First-principles data

Sr3Al2P4 (C2/c) was studied in r2SCAN+rVV10, where its bulk modulus K equals 57 GPa.
Within r²SCAN, NaTaN2 (R-3m) is found to have a cell volume per atom of 11.9 A^3/atom.
A neutral sulfur vacancy in Hf₂S₃ (C2/m, #12) was studied in r²SCAN, where its E_f(VX) for the most electronegative element X equals 4.08 eV and its change in net spin moment caused by a single vacancy equals 0.00 Bohr magnetons.
Within r²SCAN, rock-salt DySb is found to have a cell volume per atom of 29.6 A^3/atom. In experiments on it, the volume is 29.12 Å³/atom (diffraction).
Pt₈Tc (I4/mmm, #139) was studied in r²SCAN, where its cell volume per atom equals 15.2 A^3/atom.
AlCsSe₂ (C2/c, #15) was studied in r2SCAN+rVV10, where its bulk modulus K equals 17 GPa.
Within r2SCAN+U+rVV10, La4SnO8 (C2/m) is found to have a heat of formation of -3.30 eV per atom.
Within r²SCAN, the (107) face of Cu₃Zr₄ (I4/mmm, #139) is found to have a work function of 3.84 eV.
Within r2SCAN+rVV10, Cr₃KS₅ (C2/m, #12) is found to have a shear modulus G of 40 GPa and an E of 98 GPa.
An aluminum substitutional on germanium in α-GeMg₂O₄ was studied in r2SCAN, against HSE06's band edges, where its energy of the defect's acceptor level (E_VBM = 0) equals 2.06 eV and its trap depth of the deepest defect level, relative to the nearest band edge equals 2.06 eV.
Nb₂O₈ZnZr (P2, #3) was studied in r2SCAN+rVV10, where its shear modulus G equals 54 GPa and its E equals 146 GPa.
Within RPA on RPBE's orbitals, for r2SCAN+rVV10's lowest face, Cu (Fm-3m) is found to have a surface energy γ (RPA) of 1.81 J m-2.